{"formula": "beta-WB", "sg": "Cmcm", "xc": "r2SCAN meta-GGA", "ρ [g cm⁻³]": 15.63, "energy above the convex hull of competing phases [meV per atom]": 15, "energy of cohesion [eV atom⁻¹]": 7.44, "N(E_F) [per eV per atom]": 0.38, "experiment": "density 15.73 g/cm³ (orthorhombic high-temperature form); WB (tetragonal, I41/amd): cohesive energy 7.73 eV per atom (atomization energy from thermochemical data at 298 K)"}
{"formula": "AgIn2AsS2", "sg": "I-4m2, #119", "case": "neutral sulfur vacancy", "xc": "r2SCAN meta-GGA", "change in total supercell magnetisation on introducing a vacancy [Bohr magnetons]": 0.00}
{"formula": "Mg2CdSe3", "sg": "I-4m2", "xc": "a hybrid's calculation of manganese's light (HSE06 ΔSCF on r2SCAN+U's structure, scaled to measurement)", "E_em(Mn²⁺) [eV]": 2.208}
{"formula": "BaAs2P(110)", "sg": "C2/m, #12", "xc": "r2SCAN meta-GGA", "IP [eV]": 3.37}
{"formula": "FeSb2", "sg": "Pnnm, #58", "xc": "r2SCAN+rVV10", "maximum local magnetic moment [Bohr magnetons]": 1.98, "μ_0M_s [T]": 0.00, "Fermi-level spin polarization magnitude [%]": 0.00, "energy of the lowest non-ferromagnetic order relative to the ferromagnetic state [meV per magnetic atom]": -6.8}
{"formula": "Cd4ZnTe5(121)", "sg": "I-4, #82", "xc": "r2SCAN+rVV10", "surface energy γ [J m-2]": 0.50}
{"formula": "Tl4P2O7", "sg": "P-3m1, #164", "xc": "HSE06 hybrid DFT", "calculated energy gap [eV]": 3.64}
{"formula": "Na2AuSb", "sg": "Cmcm, #63", "case": "neutral gold vacancy, Au-rich growth conditions", "xc": "r2SCAN+rVV10", "defect formation enthalpy ΔH_f [eV]": 1.25}
{"formula": "antiperovskite Fe3CuN", "xc": "r2SCAN meta-GGA", "net magnetization [μB per atom]": 1.60}
{"formula": "SrPd2Al(101)", "sg": "Pnma, #62", "xc": "r2SCAN meta-GGA", "surface energy γ [J m-2]": 0.76}
{"formula": "Na3Fe5O9", "sg": "C2/c, #15", "xc": "r2SCAN+U+rVV10", "formation enthalpy [eV atom⁻¹]": -1.75}
{"formula": "Y3Zr2N4", "sg": "P-3m1, #164", "case": "without spin polarization", "xc": "r2SCAN meta-GGA", "cell volume per atom [Å^3/atom]": 15.2}
{"formula": "YWN3", "sg": "C2/c, #15", "xc": "r2SCAN meta-GGA", "cell volume per atom [Å^3/atom]": 15.2}
{"formula": "Sr2Fe2O7", "sg": "Fd-3m", "xc": "r2SCAN meta-GGA", "remark": "the magnetic order is undecided", "maximum local magnetic moment [Bohr magnetons]": 2.59, "μ_0M_s [T]": 0.53, "Fermi-level spin polarization magnitude [%]": 99, "energy of the lowest non-ferromagnetic order relative to the ferromagnetic state [meV per magnetic atom]": 2}
{"formula": "B", "sg": "Pnnm, #58", "xc": "r2SCAN meta-GGA", "cell volume per atom [Å^3/atom]": 7.0, "experiment": "B (R-3m): volume 7.32 Å³/atom (diffraction)"}
{"formula": "Mg3Ni2Al9(011)", "sg": "Immm, #71", "case": "without spin polarization", "xc": "r2SCAN+rVV10", "surface energy γ [J m-2]": 1.10}